* NiWNb$_2$Mo$_4$ (No. 123), +1% biaxial strain in the (001) plane: PBE out-of-plane strain normal to (001) -0.949 %
* LiBiO$_2$ (No. 99): MACE-MPA-0+D3(BJ) (machine-learned potential) V/N 14 Å^3/atom [observed: LiBiO2 (Ibam): volume 14.51 Å³/atom (diffraction)]
* PbHgSeTe (P63mc), +1.6% biaxial strain in the (0001) plane: PBE+D3(BJ) theoretical direct band gap 0.538 eV
* Hf$_4$Zr$_4$C$_3$N$_5$ (No. 8): PET-MAD-S 1.6 (machine-learned potential) wavenumber of the lowest-lying optical phonon at the Brillouin zone centre (negative if imaginary) 91.65 cm⁻¹
* wurtzite GaN (P63mc): SCAN V/N 12 Å^3/atom [observed: volume 11.52 Å³/atom (diffraction)]
* Tl$_3$NbSe$_4$ (No. 217): PBE ε(0) 23
* Tl4GaAlSb6 (Pm): PET-OMat-S (machine-learned potential) formation energy per atom 0.1 eV/atom
* VCoB$_2$ (No. 119), at 2.5 GPa: PBEsol unit-cell parameter a 2.947 Å, lattice parameter c 15.04 Å, volumetric mass density 6.687 g/cm³, mean distance to the closest neighbouring atom 1.953 Å, d$_{min}$(Co–first shell) 2.034 Å, longest Co–neighbour distance in the first coordination sphere 2.130 Å
* Ta$_3$S$_4$ (No. 176): PBE (remark: doubtful) average DOS within approximately ±0.4 eV of the Fermi level 0.354 states/eV per atom
* KLaTi$_2$O$_6$ (No. 225), on the lattice of KLaHf2O6: r2SCAN CBM effective mass 0.70 m0
* orthorhombic perovskite BaTiO$_3$: PBE theoretical direct band gap 2.428 eV [observed: BaTiO3 (tetragonal, P4mm): smallest direct gap 3.13 eV (single crystal, 298 K, from k^2 extrapolation, optical absorption edge)]
* AuSbS2 (C2/m), at 2 GPa: SCAN (remark: doubtful) mean Fermi speed 9.182 10⁵ m/s
* PdAuSn8 (C222), +1.12% shear strain between [001] and [100]: RPBE (remark: doubtful) average DOS within approximately ±0.2 eV of the Fermi level 0.433 states/eV per atom
* CaGa2P2 (P63/mmc): PBE+D3 wavenumber of the lowest-lying optical phonon at the Brillouin zone centre (negative if imaginary) 51.05 cm⁻¹
* NaGaSeTe (No. 186): r2SCAN+rVV10 theoretical band-gap energy 0.0 eV
* WO3 (Pm-3m), +1% uniaxial strain along [001]: rev-vdW-DF2 V/N 14 Å^3/atom [observed: unstrained WO3 (P21/c): volume 13.22 Å³/atom (diffraction)]
* GaAlPSb (No. 160), +1.5% biaxial strain in the (10-10) plane: PBEsol wavenumber of the lowest-lying optical phonon at the Brillouin zone centre (negative if imaginary) 68.64 cm⁻¹
* HfZrO$_4$ (No. 65): PBEsol energy relative to the R$\bar{3}$m phase 6.99 meV atom⁻¹
* GeSn$_5$N$_8$ (No. 166): PET-MAD-S 1.6 (machine-learned potential) V/N 13 Å^3/atom
* CoTe$_2$ (No. 164): LDA (remark: doubtful: it includes the strain energy of another functional's geometry) formation energy per atom -0.3 eV/atom [observed: CoTe2 (Pnnm): formation enthalpy -19.5 kcal/mol (measured at 603-723 K, corrected to 298 K with estimated heat capacity change, emf cell)]
* PbCaHf2O6 (I-42m): MACE-MPA-0 (machine-learned potential) formation energy per atom -3.1 eV/atom
* wurtzite GaSb: SevenNet-0 (machine-learned potential) wavenumber of the lowest-lying optical phonon at the Brillouin zone centre (negative if imaginary) 47.08 cm⁻¹
* In2GeSnO7 (Cm): PBE CBM effective mass 0.21 m0
* γ-TiCu, at 4 GPa: PBE ΔV/V -2.837 %